Computed values

## rock-salt EuS
r2SCAN+D3 results
remark: without LO-TO splitting
highest zone-center phonon frequency: 205 cm⁻¹
expt.: zone-centre TO phonon 186.5 cm⁻¹ (cubic, 2 K, IR measurement)

## KLuW2O8 (C2/c)
PBE+U results
remark: without LO-TO splitting
highest zone-center phonon frequency: 903 cm⁻¹

## brucite Mg(OH)2 (P-3m1)
HSE06 results
remark: without LO-TO splitting
highest zone-center phonon frequency: 3907 cm⁻¹
expt.: highest zone-centre phonon 3696 cm⁻¹ (brucite, powder, FTIR)

## rock-salt EuTe
optB86b-vdW results
remark: without LO-TO splitting
highest zone-center phonon frequency: 120 cm⁻¹
expt.: EuTe (Fm-3m): highest zone-centre phonon 110 cm⁻¹ (at 5 K, by far-infrared transmission, on a film)